First-principles data

PBE0 run on PbSiP2 [R3m], at 2 GPa (remark: doubtful: the step to a band edge, which was taken from another method's bands, may not hold here) finished: theoretical band gap = 1.11 eV
PET-OMat-S (machine-learned potential) run on MnPdCoPt₅ [Pmm2] finished: ΔE_f = -0.18 eV per atom
DFT (PBE) run on Ba₂ZrHfO₆ [P4/mmm] finished: crystallographic density D_x = 7.082 g/cm³, mean nearest-neighbour distance = 2.278 angstrom, a-axis lattice constant = 4.218 angstrom, cell parameter along the c axis = 8.439 angstrom, mean bond length between the Ba site and its 12 nearest neighbours = 2.983 angstrom
Tersoff (force field) run on Ge₂Si₃ [R3m], (0001) in-plane biaxial strain of -1.2% finished: atomic volume = 20.6 Å^3/atom
MACE-MPA-0 (machine-learned potential) run on Lu2Ge2O7 [Fd-3m], on the lattice of Lu2Zr2O7 finished: polycrystalline longitudinal elastic wave velocity v_l = 4.699 km/s, shear sound speed (polycrystalline) = 2.847 km/s, θ_D from the mean sound velocity = 398.6 K
DFT (PBEsol) run on TiSi [Cmmm], uniaxially strained by -1% along [001] finished: atomic volume = 14.1 Å^3/atom
PBEsol+D3(BJ) run on InGaAs₂ [C2], P-4m2 atomic arrangement (remark: doubtful: it includes the strain energy of another functional's geometry) finished: total-energy difference E − E(ordered C2) = 6.963 meV atom⁻¹
HSE06@PBE run on GaAl₃O₆ [R3] finished: theoretical minimum direct band gap = 6.360 eV [measured: GaAl3O6 (alloy, R-3c): band gap = 7.88 eV (film, XPS energy-loss onset)]
DFT (PBE) run on B4 MgO finished: Hill shear modulus = 47.96 GPa, E_VRH = 126.3 GPa, relative energy (rocksalt phase = 0) = 72.00 meV atom⁻¹ [measured: MgO (Fm-3m): Young's modulus = 300 GPa (298 K); MgO (periclase, Fm-3m): shear modulus = 131 GPa (298 K, isotropic aggregate (VRH))]
DFT (PBEsol) run on Ba₂FeWO₆ [Fm-3m] finished: a-axis lattice constant = 8.076 angstrom, crystallographic density D_x = 7.696 g/cm³, mean nearest-neighbour distance = 2.143 angstrom, distance from oxygen to the closest atom in its first coordination shell = 1.946 angstrom, maximum first-shell bond length around oxygen = 2.092 angstrom [measured: a = 8.135 Å (diffraction)]
WC run on Cu₂ZnHfSe₄ [I-4], uniaxially strained by -2% along [001] finished: theoretical minimum direct band gap = 1.427 eV
revPBE run on GaAlO₃ [R3c] (remark: doubtful: it includes the strain energy of another functional's geometry) finished: ΔE_f = -2.18 eV per atom
DFT (PBE) run on YW6P4Cl4 [P-1], -0.8% uniaxial strain along [010] finished: a-axis lattice constant = 6.557 angstrom, unit-cell edge length b = 6.512 angstrom, cell parameter along the c axis = 6.597 angstrom, crystallographic density D_x = 8.623 g/cm³, mean nearest-neighbour distance = 2.484 angstrom, distance from tungsten to the closest atom in its first coordination shell = 2.448 angstrom
Stillinger-Weber (force field) run on ZnS [P6₄22] (remark: doubtful: it relaxed to a cell whose proportions differ from the given one's by over 8%) finished: relative energy vs. the sphalerite-type polymorph = 363.0 meV atom⁻¹
DFT (PBEsol) run on AlTaO₄ [P2/c] finished: relative energy E_rel (reference: P-4m2 structure) = -190.6 meV atom⁻¹
DFT (PBEsol) run on NbNiAl2 [Fm-3m] finished: theoretical band gap = 0.00 eV
DFT (PBE) run on HgZn₇SeTe₇ [Pm] finished: electron effective mass = 0.07 m_e
WC run on MgCd₂HgTe₄ [Cm], uniaxially strained by -1.2% along [001] finished: theoretical band gap = 0.72 eV
SevenNet-l3i5 (machine-learned potential) run on Co4Ag3Al7 [P3m1] finished: ΔE_f = -0.06 eV per atom
GW (G0W0 from PBE) run on LiAgTa2O6 [R3] finished: theoretical band gap = 3.74 eV
DFT (PBEsol) run on ZrNBr, freestanding sheet finished: E_vac − E_VBM = 6.35 eV
DFT (PBE) run on ReFeCoNi [Pmmm] (remark: not the ground state) finished: atomic volume = 11.5 Å^3/atom
vdW-DF-cx run on TaVN2 [P-6] (remark: doubtful: it includes the strain energy of another functional's geometry) finished: ΔE_f = -1.51 eV per atom
DFT (PBE) run on Cs₂AuInBr₆ [P4/mmm] finished: theoretical band gap = 0.00 eV
r²SCAN+D3(BJ) run on CuAu-ordered Ga₂AsP, (001) in-plane biaxial strain of -4.5% finished: hole conductivity effective mass (directional harmonic mean) = 0.188 m_e, elastic strain energy = 41.76 meV atom⁻¹, half-trace of the in-plane stress tensor (compression negative) = -7.340 GPa
DFT (PBEsol) run on LaAg3Si2 [P6/mmm] finished: average DOS within approximately ±0.2 eV of the Fermi level = 0.449 states/eV per atom
GFN1-xTB (tight binding) run on GeSi₁₁ [Pmm2], uniaxially strained by +3% along [010] finished: electron effective mass = 0.42 m_e
DFT (PBEsol) run on CuSbS₂ [R-3m] finished: atomic volume = 18.1 Å^3/atom [measured: CuSbS2 (Pnma): volume = 20.69 Å³/atom (diffraction)]
SevenNet-0 (machine-learned potential) run on Al₂InN₃ [C2/m] finished: atomic volume = 10.2 Å^3/atom
MACE-MPA-0 (machine-learned potential) run on Mn₄Co₄CN [P4/mmm] finished: atomic volume = 10.5 Å^3/atom
PET-OMAD-S (machine-learned potential) run on Ge₂SiN₄ [Cc], (001) in-plane biaxial strain of -0.75% finished: elastic strain energy = 1.681 meV atom⁻¹, half-trace of the in-plane stress tensor (compression negative) = -3.399 GPa
DFT (PBE) run on CoRu₃ [P-6m2] (remark: doubtful) finished: atomic volume = 13.1 Å^3/atom